{"compound": "Ga5N2PSbAs", "space_group": "Cm, No. 8", "method": "optB86b-vdW", "remark": "doubtful: it includes the strain energy of another functional's geometry", "enthalpy of formation [eV per atom]": -0.14}
{"compound": "Na2InGaSe4", "space_group": "I-4", "system": "at 0.5 GPa", "method": "PBE0-1/3", "remark": "without LO-TO splitting", "highest phonon wavenumber at q = 0 (without LO–TO splitting) [cm⁻¹]": 259}
{"compound": "IrCu7", "space_group": "P4/mmm, No. 123", "method": "DFT-r2SCAN", "enthalpy of formation [eV per atom]": 0.05}
{"compound": "MoCo2B4", "space_group": "Immm, No. 71", "method": "DFT-r2SCAN", "length of lattice vector a [Å]": 3.013, "b [Å]": 3.045, "c [Å]": 12.37, "ρ [g/cm^3]": 7.526, "average nearest-neighbor distance ⟨d_NN⟩ [Å]": 1.926, "lab value": "a = 3.018, b = 3.079, c = 12.57 Å (diffraction, on the paper's own axes)"}